Simulation summary

We ran DFT (r2SCAN) on hexagonal GaFe$_{3}$Si$_{2}$ in P6/mmm (-1.6% biaxial strain in the (0001) plane) and found that its density of states within about 0.4 eV of the Fermi level is 0.329 states/eV per atom, its highest zone-centre vibration of the computed cell is 462.9 cm⁻¹, its largest spin moment on one atom is 1.966 μB, its energy relative to the unstrained cell is 7.990 meV/atom and its mean in-plane stress, positive in tension is -6.501 GPa. When trigonal Mo$_{3}$TiSe$_{2}$Te$_{6}$ in P3m1 (-1% uniaxial strain along [1-100]) is calculated with DFT (LDA), the density of states within about 0.4 eV of the Fermi level is 0.327 states/eV per atom. When Ga4P3N in Pm-3m is calculated with DFT-PBEsol, the density of states within about 0.4 eV of the Fermi level is 0.449 states/eV per atom and the highest zone-centre vibration of the computed cell is 332.3 cm⁻¹. When orthorhombic AgLi$_{2}$Pd$_{3}$Sc$_{6}$ in Immm is calculated with r²SCAN+D3(BJ)-ATM, the density of states within about 0.4 eV of the Fermi level is 0.716 states/eV per atom and the energy of mixing from Sc2PdAg and Sc2PdLi in the Fm-3m structure is -2.820 meV/atom. We ran hybrid DFT (HSE06) on tetragonal CuNi$_{2}$Co in P4/mmm and found that its density of states within about 0.4 eV of the Fermi level is 0.391 states/eV per atom, its spin polarisation near the Fermi level is -46.25 % and its largest spin moment on one atom is 2.269 μB. We ran HISS+SOC on TaTi2AlB8 in P6/mmm and found that its density of states within about 0.4 eV of the Fermi level is 0.159 states/eV per atom. When monoclinic GaZn$_{2}$V in C2/m is calculated with DFT-PBEsol, the density of states within about 0.4 eV of the Fermi level is 0.414 states/eV per atom. When trigonal Al$_{2}$ZrSr$_{2}$BaO$_{9}$ in P$\bar{3}$m1 (-0.5% biaxial strain in the (0001) plane) is calculated with r²SCAN+SOC, the density of states within about 0.4 eV of the Fermi level is 0.617 states/eV per atom, the energy relative to the unstrained cell is 0.598 meV/atom and the mean in-plane stress, positive in tension is -1.560 GPa. When monoclinic Al$_{2}$P in C2/m is calculated with hybrid DFT (HSE06), the density of states within about 0.4 eV of the Fermi level is 0.345 states/eV per atom. We ran hybrid DFT (HSE06) on orthorhombic In$_{3}$Zn$_{3}$Ag$_{3}$TiZr$_{2}$ in Cmm2 and found that its density of states within about 0.4 eV of the Fermi level is 0.388 states/eV per atom and its energy of mixing from TiAgZnIn and ZrAgZnIn in the P4mm structure is 2.289 meV/atom. We ran GAM on Ga2NAs in Pmc21 and found that its density of states within about 0.4 eV of the Fermi level is 0.058 states/eV per atom. We ran DFT (LDA) on La3ZnN in P4/mmm and found that its density of states within about 0.4 eV of the Fermi level is 0.793 states/eV per atom. When tetragonal TiZrClF$_{5}$ in I4mm is calculated with SOGGA (remark: not the ground state), the density of states within about 0.4 eV of the Fermi level is 0.435 states/eV per atom, the spin polarisation near the Fermi level is 94.44 % and the largest spin moment on one atom is 1.458 μB. We ran DFT (LDA) on orthorhombic HfScLuC$_{2}$ in Imm2 and found that its density of states within about 0.4 eV of the Fermi level is 0.457 states/eV per atom. We ran DFT-PBEsol on Nb8AsP7 in Cmm2 (at 3 GPa) and found that its density of states within about 0.4 eV of the Fermi level is 0.247 states/eV per atom. When orthorhombic La$_{3}$Ag$_{5}$MgCa$_{3}$ in Imm2 is calculated with DFT (r2SCAN), the density of states within about 0.4 eV of the Fermi level is 0.722 states/eV per atom, the shear modulus (Hill average) is 18.50 GPa, the Young's modulus (Hill average) is 48.90 GPa, the highest zone-centre vibration of the computed cell is 212.5 cm⁻¹, the energy of mixing from CaMg2La and CaAg2La in the Fm-3m structure is 12.92 meV/atom and the Poisson's ratio (Hill average) is 0.322. When cubic Pt$_{3}$CoMg$_{4}$Sb$_{4}$ in P$\bar{4}$3m is calculated with r²SCAN+rVV10, the density of states within about 0.4 eV of the Fermi level is 0.476 states/eV per atom. We ran SOGGA on tetragonal Co$_{4}$CuFeSc$_{2}$C$_{2}$ in I4/mmm and found that its density of states within about 0.4 eV of the Fermi level is 0.622 states/eV per atom, its shear modulus (Hill average) is 101.5 GPa, its Young's modulus (Hill average) is 265.0 GPa, its highest zone-centre vibration of the computed cell is 735.4 cm⁻¹, its Poisson's ratio (Hill average) is 0.305 and its longitudinal speed of sound in a polycrystal is 7.087 km/s. When tetragonal ScFe$_{2}$MoN in P4/mmm is calculated with TM, the density of states within about 0.4 eV of the Fermi level is 0.762 states/eV per atom and the largest spin moment on one atom is 1.897 μB. We ran hybrid DFT (HSE06) on tetragonal In$_{6}$TiHfSc$_{4}$ in I4/mmm (remark: doubtful: the cells may be in different spin or electronic states, so their differences needn't come from the stated change) and found that its density of states within about 0.4 eV of the Fermi level is 0.409 states/eV per atom. We ran r²SCAN+rVV10 on monoclinic RuOsMg$_{2}$O$_{8}$ in P2 and found that its density of states within about 0.4 eV of the Fermi level is 0.306 states/eV per atom, its spin polarisation near the Fermi level is -26.67 %, its largest spin moment on one atom is 1.415 μB and its energy of mixing from MgRuO4 and MgOsO4 in the P2/c structure is -59.07 meV/atom. When tetragonal In$_{2}$Zn$_{2}$Sc$_{3}$Lu in I4mm is calculated with DFT-PBEsol, the density of states within about 0.4 eV of the Fermi level is 0.674 states/eV per atom, the shear modulus (Hill average) is 41.42 GPa, the Young's modulus (Hill average) is 105.4 GPa, the highest zone-centre vibration of the computed cell is 240.2 cm⁻¹, the energy of mixing from Sc2ZnIn and Lu2ZnIn in the P4/mmm structure is 3.668 meV/atom and the Poisson's ratio (Hill average) is 0.273. We ran mBEEF on orthorhombic NiVCaSb$_{2}$ in F222 and found that its density of states within about 0.4 eV of the Fermi level is 0.479 states/eV per atom, its spin polarisation near the Fermi level is 3.65 % and its largest spin moment on one atom is 2.220 μB. We ran DFT-PBEsol on tetragonal AlMgGa$_{4}$Ni$_{6}$ in I4/mmm and found that its density of states within about 0.4 eV of the Fermi level is 0.512 states/eV per atom, its shear modulus (Hill average) is 54.16 GPa, its Young's modulus (Hill average) is 145.6 GPa, its elastic constant C11 is 268.5 GPa, its elastic constant C12 is 65.46 GPa and its elastic constant C13 is 137.8 GPa. We ran DFT (r2SCAN) on trigonal MoTiCN in P31m and found that its density of states within about 0.4 eV of the Fermi level is 0.444 states/eV per atom. When monoclinic NiPtTe$_{4}$ in P2/m is calculated with DFT (LDA), the density of states within about 0.4 eV of the Fermi level is 0.498 states/eV per atom. We ran vdW-DF3-opt2 on 3R-TaSe$_{2}$ and found that its density of states within about 0.4 eV of the Fermi level is 0.666 states/eV per atom. We ran DFT-PBEsol on ZrTiTa4Mo6 in C2/m and found that its density of states within about 0.4 eV of the Fermi level is 0.995 states/eV per atom, its shear modulus (Hill average) is 53.05 GPa, its Young's modulus (Hill average) is 147.2 GPa, its Poisson's ratio (Hill average) is 0.388, its longitudinal speed of sound in a polycrystal is 4.884 km/s and its transverse speed of sound in a polycrystal is 2.090 km/s. We ran vdW-DF-cx on tetragonal MnN in I4/mmm and found that its density of states within about 0.4 eV of the Fermi level is 0.535 states/eV per atom and its largest spin moment on one atom is 2.947 μB. Experiment gives MnN (theta-MnN, tetragonally distorted NaCl type, I4/mmm) an ordered moment of 3.3 μB (for Mn, 300 K, neutron powder diffraction). When monoclinic TaTiVC$_{3}$ in C2 is calculated with DFT (r2SCAN), the density of states within about 0.4 eV of the Fermi level is 0.386 states/eV per atom. When triclinic SnInAu$_{8}$Pd$_{2}$ in P$\bar{1}$ is calculated with LDA (VWN), the density of states within about 0.4 eV of the Fermi level is 0.323 states/eV per atom. When monoclinic Ti$_{6}$Hf$_{3}$CN$_{2}$ in C2/m is calculated with HSE03, the density of states within about 0.4 eV of the Fermi level is 0.482 states/eV per atom.